| crystal | symmetry | case | theory | remark | result | experiment |
|---|---|---|---|---|---|---|
| hexagonal-diamond Ge | No. 194 | - | Tersoff (force field) | - | volume per atom 22.6 Å³/atom | Ge (Fd-3m): volume 22.64 Å³/atom (298 K, diffraction) |
| Sc2Se2Te | No. 160 | - | HSE06 | - | computed E_g^dir 1.927 eV | - |
| LiNi2Al | P4/mmm | - | GGA-PBEsol | - | lowest zone-center optical phonon frequency (negative if imaginary) 186.1 cm⁻¹ | - |
| HgCd4Se5 | I-4 | - | GGA-PBEsol | - | shear modulus (VRH average) 15.15 GPa; E_VRH 41.45 GPa; second-order elastic constant C11 68.60 GPa; second-order elastic constant C12 41.59 GPa; second-order elastic constant C13 46.53 GPa | - |
| V3Cr3Sb2 | No. 155 | under an applied pressure of 10 GPa | PBEsol+DMFT | - | maximum long-time d-shell magnetic moment in the paramagnetic phase 0.283 Bohr magnetons; largest instantaneous d-shell magnetic moment 2.005 Bohr magnetons; QP mass enhancement 1.317 | - |
| LuInSe2 | R-3m | - | r²SCAN | - | volume per atom 27.6 Å³/atom | - |
| Fe7Co2 | No. 164 | - | EAM (force field) | without LO-TO splitting | ω_max(Γ) 284 cm⁻¹ | - |
| Hf6SiGe5 | No. 5 | - | r²SCAN | - | density ρ 11.37 g/cm3; nearest-neighbor distance averaged over all atoms 2.627 Å; cell length a 8.503 Å; b 9.974 Å; lattice parameter c 5.345 Å; cell angle beta (conventional cell) 109.5 deg | - |
| Ta2Pd4Ag3 | C2/m | - | PET-OMat-S (machine-learned potential) | - | volume per atom 16.2 Å³/atom | - |
| BaMoAsO6 | P-31m | - | PBEsol+DMFT | - | maximum long-time d-shell magnetic moment in the paramagnetic phase 0.577 Bohr magnetons; largest instantaneous d-shell magnetic moment 1.646 Bohr magnetons; QP mass enhancement 1.558 | - |
| CaH2O2 | No. 164 | - | HISS | - | computed E_g^dir 7.124 eV | - |
| C4H4O2 | No. 2 | under an applied pressure of 1 GPa | rVV10 | - | computed band gap 3.52 eV | - |
| Pb4CdS4Te | No. 87 | -0.5% uniaxial deformation along [100] | HSE06 | - | computed E_g^dir 1.501 eV; elastic strain energy 0.160 meV atom⁻¹; uniaxial stress (+ tensile, − compressive) -0.348 GPa | - |
| Sb2Se3 | - | atomically thin sheet | HSE06@PBE | - | computed E_g^dir 1.452 eV | - |
| CsKLaBiTe4 | No. 10 | - | PET-OMat-S+D3(BJ) (machine-learned potential) | - | lowest zone-center optical phonon frequency (negative if imaginary) 28.63 cm⁻¹ | - |
| K2InH5 | P4/mmm | - | GGA-PBEsol | - | computed band gap 1.01 eV | - |